At the PBEsol+U level, HfV$_2$TiO$_8$ in Cmm2, #35 shows a calculated band gap of 0.32 eV.
At the DFT (PBE) level, a rock-salt strontium sulfide(001) slab (14.8 Å thick layer) shows a calculated band gap of 2.38 eV. In experiments on bulk SrS (rock salt, Fm-3m), the band gap is 4.3 eV (indirect).
According to DFT (PBE), the (100) surface of La2Ni2Ga3Al in Cmmm (4.2 Å film) has a calculated band gap of 0.00 eV.
At the DFT (PBE) level, a (110) thin film of ZnO (zinc oxide) (thickness of about 10 Å, with substitution of the outermost Zn by Cd) shows a calculated band gap of 0.36 eV.
According to r2SCAN meta-GGA, the (100) surface of LaAgSb2 in P4/nmm (6.6 Å film) has a calculated band gap of 0.00 eV. When bulk LaAgSb2 (P4/nmm) is measured, the band gap is 0 eV (a metal, no gap).
At the DFT-LDA level, a 2D slab of MoSeTe in P2$_1$/m, #11 (layer count 1) shows a calculated band gap of 0.00 eV.
At the BLYP+D3 level, ordered Ga$_{0.5}$Al$_{0.5}$Sb in P3m1, #156 shows a calculated band gap of 0.00 eV.
At the DFT-LDA level, a CaAg(001) slab in Cmcm, #63 (9.1 Å thick layer) shows a calculated band gap of 0.00 eV.